DFT results

- TiTa2CN2 [P-6m2, hexagonal]: GGA-PBEsol (remark: doubtful) magnetization M 0.11 μ_B/atom
- Nb3TiO8 (niobium titanium oxide) [C2/m, monoclinic]: GGA-PBE (remark: doubtful) magnetization M 0.06 μ_B/atom
- CrNiTe2 (chromium nickel telluride) [P-3m1, trigonal], -1.5% uniaxial strain parallel to [11-20]: GGA-PBE magnetization M 0.65 μ_B/atom
- Li3Ni3AgO8 (lithium nickel silver oxide) [R-3m, rhombohedral], external pressure of 10 GPa: GGA-PBEsol magnetization M 0.19 μ_B/atom
- HfVS4 [P-3m1], +2% biaxial strain in the (0001) plane, other dimensions held: GGA-PBE magnetization M 0.18 μ_B/atom
- Y2Fe2AlSb (yttrium iron aluminum antimonide) [Amm2, orthorhombic]: RPBE magnetization M 0.46 μ_B/atom
- lithium manganese oxide [Imma, orthorhombic]: GGA-PBEsol (remark: not the ground state) magnetization M 0.96 μ_B/atom
- Ba3Fe3In2 [P63/mmc]: GGA-PBE magnetization M 0.76 μ_B/atom
- Fe3ZnC (iron zinc carbide) [Pm-3m, cubic]: PBE+D2 magnetization M 0.82 μ_B/atom
- Co-Pt-Ni-Al compound CoPtNi2Al4 [I4/mmm, tetragonal], (001) plane strained biaxially by -1.5%, remaining dimensions unchanged: GGA-PBEsol magnetization M 0.10 μ_B/atom
- L10 NiFe [P4/mmm], -1.5% biaxial strain in the (100) plane: r²SCAN magnetization M 1.72 μ_B/atom [observed: unstrained NiFe (alloy, Fm-3m): saturation moment per atom = 1.64 μB (magnetic induction)]
- SnMo2ReS8 [P-6m2]: revPBE magnetization M 0.03 μ_B/atom
- Co-Pt-Pd-Zn compound CoPtPdZn [Pmm2, orthorhombic], +1% biaxial strain parallel to (100): GGA-PBEsol magnetization M 0.59 μ_B/atom
- BiVO3 (bismuth vanadium oxide) [P4mm, tetragonal], in the unit cell of BiNiO3: GGA-PBE magnetization M 0.38 μ_B/atom
- Ge3NiP3 [P21]: GGA-PBE magnetization M 0.00 μ_B/atom
- CrWN2 (chromium tungsten nitride) [P-6m2, hexagonal], -1% biaxial strain parallel to (0001): GGA-PBE magnetization M 0.00 μ_B/atom